Calculated properties

| Crystal | Symmetry | System | experiment | Functional | Remark | Result |
|---|---|---|---|---|---|---|
| MgGeP2 | I-42d | - | - | PBEsol | without LO-TO splitting | highest phonon wavenumber at q = 0 (without LO–TO splitting) 381 cm⁻¹ |
| Ta2B | P-3m1 | - | - | PBEsol | - | E_form -0.38 eV per atom |
| hafnium(IV) selenide | P21/c | - | - | PET-OMAD-S (machine-learned potential) | - | cell volume per atom 22.1 Å³ per atom |
| Ga2AlAs2Sb | I-4m2 | - | - | r2SCAN | - | electron effective mass m* 0.07 m₀ |
| Pt2Ga3 | P-3m1 | - | - | r2SCAN | - | ρ0 × λ (∥ c) 25.80 10⁻¹⁶ Ω m² |
| lanthanum triiodide | P63/m | - | - | PBE | - | bulk modulus 14 GPa |
| wurtzite cadmium(II) telluride | - | at 6 GPa | CdTe (P63mc): band gap 1.47 eV (film, UV-Vis absorption) | PBEsol | - | calculated energy band gap 1.02 eV |
| omega-titanium | - | +1.5% shear strain between [11-20] and [0001] | - | PBEsol | - | mean NN distance 2.671 Å; shortest center-to-vertex distance in the Ti coordination polyhedron 2.607 Å; longest Ti–X distance (X = first-shell neighbor) 2.975 Å |
| TiVC2 | P-4m2 | - | - | PBEsol | - | E_form -0.02 eV per atom |
| TiMoC | R3m | - | - | r2SCAN | - | electronic DOS in a window of about ±0.2 eV centered on the Fermi energy 0.666 states/eV per atom; mean Fermi velocity ⟨vF⟩ 2.717 10⁵ m/s; orientationally averaged unscreened plasma frequency 3.369 eV; ωp (basal plane) 3.251 eV; ħω_p,c 3.593 eV; (ρλ)_avg over directions 13.88 10⁻¹⁶ Ω m² |
| AgAl | P63/mmc | - | - | rev-vdW-DF2 | - | electronic DOS in a window of about ±0.2 eV centered on the Fermi energy 0.302 states/eV per atom; mean Fermi velocity ⟨vF⟩ 9.792 10⁵ m/s |
| hexagonal dilithium peroxide | - | at 6 GPa | LiO (P63/mmc) at ambient pressure: optical gap 3.0 eV (powder, 295 K, UV/Vis diffuse reflectance) | HSEsol | - | calculated direct band gap 4.486 eV |
| TiPd2 | I4/mmm | - | - | PBE | - | calculated energy band gap 0.00 eV |
| GaBP2 | P3m1 | - | - | PBE | - | E_form -0.12 eV per atom |
| lithium metatantalate | P6322 | - | LiTaO3 (R3c): band gap 4.7 eV | PBE0@PBE | - | calculated energy band gap 5.79 eV |
| BaCu2Se2 | I4/mmm | -0.5% biaxial strain in the (001) plane | unstrained BaCu2Se2 (I4/mmm): volume 21.52 Å³/atom (diffraction) | MACE-MPA-0 (machine-learned potential) | - | cell volume per atom 22.2 Å³ per atom |